At the DFT (LDA) level, SnInTa₂S₄ (P6̄m2) (uniaxially strained by +1.5% along [0001]) shows an electronic DOS in a window of about ±0.4 eV centered on the Fermi energy of 0.354 states/eV per atom.

According to DFT (PBEsol), W₂TeReO₁₂ (Pmmm) has an electronic DOS in a window of about ±0.4 eV centered on the Fermi energy of 0.148 states/eV per atom.

At the vdW-DF level, NiPtAg2Co4 (P4/mmm) shows an electronic DOS in a window of about ±0.4 eV centered on the Fermi energy of 1.427 states/eV per atom, a spin polarization P close to the Fermi level of -77.52 % and a maximum spin magnetic moment on a single atom of 1.675 μ_B.

At the DFT (PBEsol) level, AlTaTiC (P6̄m2) shows an electronic DOS in a window of about ±0.4 eV centered on the Fermi energy of 0.351 states/eV per atom.

At the DFT (LDA) level, Ni₈As₆BiSb (Fmm2) (uniaxially strained by -3% along [001]) shows an electronic DOS in a window of about ±0.4 eV centered on the Fermi energy of 0.609 states/eV per atom.

At the DFT (PBE) level, InAlSc₃YAs₆ (Pmm2) shows an electronic DOS in a window of about ±0.4 eV centered on the Fermi energy of 0.219 states/eV per atom.

At the DFT (LDA) level, In₅SbSe₂Te₇ (P3m1) (lattice parameters set to Bi₅SbSe₂Te₇ values) shows an electronic DOS in a window of about ±0.4 eV centered on the Fermi energy of 0.430 states/eV per atom.

According to DFT (PBE), KFe2S6 (Fd-3m) (at 4 GPa) (remark: not the ground state) has an electronic DOS in a window of about ±0.4 eV centered on the Fermi energy of 0.775 states/eV per atom, a spin polarization P close to the Fermi level of -26.03 % and a maximum spin magnetic moment on a single atom of 1.459 μ_B.

According to DFT (PBEsol), Li₃Mn₂La (P6/mmm) (uniaxial [11̄00] strain of +2.4%, laterally clamped) has an electronic DOS in a window of about ±0.4 eV centered on the Fermi energy of 0.819 states/eV per atom, a maximum spin magnetic moment on a single atom of 3.393 μ_B, an E_strained − E_unstrained of 1.852 meV atom⁻¹ and a stress along the uniaxial loading direction (positive for tension) of 1.310 GPa.

At the DFT (PBEsol) level, ZrTaNb4N6 (P3m1) (at 20 GPa) shows an electronic DOS in a window of about ±0.4 eV centered on the Fermi energy of 0.414 states/eV per atom.

At the DFT (PBE) level, Nb₃TaS₈ (P3m1) (remark: doubtful) shows an electronic DOS in a window of about ±0.4 eV centered on the Fermi energy of 0.671 states/eV per atom.

According to BLYP, W₂Ta₂Ge₃Si₅ (Pm) (uniaxially strained by +1.2% along [001]) has an electronic DOS in a window of about ±0.4 eV centered on the Fermi energy of 0.267 states/eV per atom.

At the DFT (PBEsol) level, La4Mn3FeSi4 (Pmm2) (-1.5% biaxial strain in the (001) plane) shows an electronic DOS in a window of about ±0.4 eV centered on the Fermi energy of 0.838 states/eV per atom, a spin polarization P close to the Fermi level of -34.22 %, a maximum spin magnetic moment on a single atom of 1.867 μ_B, an E_strained − E_unstrained of 2.625 meV atom⁻¹ and an average of the two in-plane principal stresses (tension taken as positive) of -1.681 GPa.

According to DFT (PBEsol), Ti2TaNbCo8 (R3m) (at 5 GPa) has an electronic DOS in a window of about ±0.4 eV centered on the Fermi energy of 1.377 states/eV per atom.

According to PBE+D3(BJ), NbSeTe (P3m1) has an electronic DOS in a window of about ±0.4 eV centered on the Fermi energy of 0.757 states/eV per atom.

According to r²SCAN+rVV10, WTaS4 (P21/m) (at 6 GPa) has an electronic DOS in a window of about ±0.4 eV centered on the Fermi energy of 0.300 states/eV per atom.

At the DFT (PBEsol) level, Li2Mn3GaO8 (R-3m) (at 12 GPa) shows an electronic DOS in a window of about ±0.4 eV centered on the Fermi energy of 0.208 states/eV per atom, a spin polarization P close to the Fermi level of -99.44 % and a maximum spin magnetic moment on a single atom of 2.473 μ_B.

According to DFT (PBE), Al₇Co₃Ti₆ (Pmm2) (P = 15 GPa) has an electronic DOS in a window of about ±0.4 eV centered on the Fermi energy of 0.847 states/eV per atom and a maximum spin magnetic moment on a single atom of 0.000 μ_B.

At the DFT (PBEsol) level, Ni6AuCu2Sn3 (P-3m1) shows an electronic DOS in a window of about ±0.4 eV centered on the Fermi energy of 0.537 states/eV per atom.

At the DFT (PBE) level, MoWB₄ (P3̄m1) ((0001)-plane biaxial strain: +1.2%) shows an electronic DOS in a window of about ±0.4 eV centered on the Fermi energy of 0.284 states/eV per atom.

At the DFT (PBE) level, antiperovskite GaMn₃C (AFM, alternating (111) planes) shows an electronic DOS in a window of about ±0.4 eV centered on the Fermi energy of 0.761 states/eV per atom and a maximum spin magnetic moment on a single atom of 1.818 μ_B. As measured, GaMn3C (Pm-3m) has an ordered moment of 1.54 μB (powder, for Mn, 150 K, neutron diffraction).

At the revPBE level, Co₈MoTi₃ (R3m) shows an electronic DOS in a window of about ±0.4 eV centered on the Fermi energy of 1.509 states/eV per atom.

At the DFT (LDA) level, Sn₃Zr₅O (P6₃/mcm) shows an electronic DOS in a window of about ±0.4 eV centered on the Fermi energy of 0.505 states/eV per atom.

At the DFT (LDA) level, NaAsSTe (Pmm2) shows an electronic DOS in a window of about ±0.4 eV centered on the Fermi energy of 0.333 states/eV per atom.